Calculated properties

formula, symmetry, functional, average volume per atom [A^3/atom], measured
Nb4O5, P42/nmc, r2SCAN+rVV10, 12, volume = 11.83 Å³/atom (diffraction)
Sn6SiO8, No. 216, r2SCAN meta-GGA, 19, Sn6SiO8 (P63mc): volume = 18.77 Å³/atom (diffraction)
Na2MgSnS4, No. 82, r2SCAN+rVV10, 25, -
Hf2Au, No. 139, r2SCAN meta-GGA, 20, volume = 20.19 Å³/atom (diffraction)